Simulation summary

La2O2Te (space group P-3m1)
functional: LDA (VWN)
calculated band-gap energy: 1.1 eV

orthorhombic Li₃PSe₄ (space group Pmn2₁), at 1.5 gigapascals
functional: M06
calculated band-gap energy: 3.8 eV

Cs2CaMnBr6 (space group P-3m1)
functional: HSE06
calculated band-gap energy: 4.5 eV

monoclinic C₂CuN₂S₂ (space group P2₁/c)
functional: HSE12s
calculated band-gap energy: 2.5 eV
experimental value: C2CuN2S2 (P-1): optical gap = 1.3 eV (give or take 0.1, at an unstated temperature, by diffuse reflectance, on a powder)